HSE06@PBE predicts that beta-Ga2Se3 has a theoretical band-gap energy of 1.95 eV. Experimentally, it has a band gap of 1.98 eV (β, 300 K, indirect, optical absorption).

PBEsol+U predicts that gallium-site tin in a sheet of NiGa2S4 (substituted fraction x = 1/8) (remark: not the ground state; doubtful: the moment doesn't fit the electron count, so bands are partly filled on this k-mesh) has a total magnetic moment per cell of 7.875 Bohr magnetons and a highest spin moment of any atom of 1.581 Bohr magnetons.

PBEsol predicts that Co2Ag2SiGe3 in Pm, No. 6 has an average volume per atom of 14.8 Å³ per atom.

PBEsol predicts that oxygen-site nitrogen (site 2 of 3) in Ta2O5 in Pmmn, No. 59 (N doping level: 10%) has a total magnetic moment per cell of 1 Bohr magnetons and a highest spin moment of any atom of 0.601 Bohr magnetons.

PBE+D3(BJ) predicts that the GaAl2PAs2(11-20) surface in P3m1, No. 156 (t_film = 4.0 Å) (remark: doubtful: it includes the strain energy of another functional's geometry) has a surface energy σ of 0.79 J m⁻².

PBE gives InGaAlPAs2 in Cc, No. 9 (remark: doubtful: it includes the strain energy of another functional's geometry) an excess enthalpy over a mechanical mixture of Cm In2AlPAs2 and Cm Ga2AlPAs2 of 4.522 meV/atom.

PBEsol gives a neutral indium-on-nitrogen antisite (site 2 of 4) in Sc5In2N7 in C2/m, No. 12 (28 atoms per supercell) a mean outward relaxation of the nearest neighbours around the defect of 0.268 Å and a maximum atomic displacement in the host lattice of 0.303 Å.

HSE06 predicts that YScInAlO6 in R3, No. 146 (remark: doubtful: it includes the strain energy of another functional's geometry) has an excess enthalpy over a mechanical mixture of R3 Sc2InAlO6 and R3 Y2InAlO6 of 19.14 meV/atom.

PET-OMat-S (machine-learned potential) predicts that a neutral vacancy on the phosphorus sublattice (site 1 of 2) in Al6P5N in P31m, No. 157 (36-atom supercell, elemental reference states) has a defect formation energy of 3.23 eV.

HSE06@PBE gives the (110) surface of HfZrO4 in I41/a (5.4 Å film) a theoretical direct gap Eg,dir of 4.774 eV.

PBE gives a thin (110)-oriented layer of In2TeSe (roughly 9 Å in thickness, corresponding to a {100} face of the cubic parent) an a of 6.103 Å, a lattice parameter b of 6.157 Å, a ⟨dNN⟩ of 2.920 Å and an out-of-plane distance between the outermost atoms of 6.815 Å.

rSCAN predicts that a neutral Mo-on-W antisite in TaWMo in I4mm (27-atom cell) has a near-Fermi-level density of states (DOS, window half-width ≈ 0.4 eV) of 0.419 states/eV per atom.

PBE+D3 gives the (100) surface of AgAl in P2/m (8.6 Å film) a work function of 4.19 eV.

PBEsol predicts that the MgPb2(11-20) surface in P-6m2, No. 187 (t_film = 6.9 Å) has a ⟨dNN⟩ of 3.092 Å, a film thickness measured between the outermost atomic centers of 4.723 Å and a minimum distance between any two atoms of 3.049 Å.

LDA gives the WMo(001) surface in P21/m, No. 11 (t_film = 5.2 Å) (remark: doubtful: it includes the strain energy of another functional's geometry) a surface energy σ of 3.37 J m⁻².

PBEsol gives Rh in Fm-3m an average volume per atom of 13.6 Å³ per atom. As measured, it has a volume of 13.75 Å³/atom (diffraction).

PET-OMat-S (machine-learned potential) gives VTaO4 in I41md, No. 109 an average volume per atom of 11.5 Å³ per atom.

PET-MAD-S 1.6 (machine-learned potential) predicts that AgAl6 in R-3, No. 148 has a lowest Γ-point phonon frequency excluding acoustic modes (imaginary reported as negative) of 126.2 1/cm.

SevenNet-0 (machine-learned potential) gives the CoNiSi2(110) surface in Pmc21, No. 26 (t_film = 8.2 Å) a surface energy σ of 1.26 J m⁻².

PBEsol gives GaInO3 in R-3 an ε(0) of 14.1.

r²SCAN+rVV10+SOC gives a free-standing 2D crystal of HfSTe in P3m1, No. 156 (2L) a near-Fermi-level density of states (DOS, window half-width ≈ 0.2 eV) of 0.154 states/eV per atom.

PBEsol predicts that monoclinic KO3Cl in P21/m has an a of 4.643 Å, a lattice parameter b of 5.602 Å and a unit cell dimension c of 7.078 Å. Experiment gives it a = 4.657, b = 5.591, c = 7.099 Å (single crystal, single-crystal X-ray diffraction, on the paper's own axes).

PBE gives Br substituting for S (next to 3 Zr) in ZrMoS4 in P-6m2 (1 in 16) (remark: doubtful: it includes the strain energy of another functional's geometry) a ΔE_sub of -0.37 eV.

r²SCAN predicts that Al substituting for Ni in B20 NiSi in P213 (6.25% Al) has a near-Fermi-level density of states (DOS, window half-width ≈ 0.4 eV) of 0.386 states/eV per atom.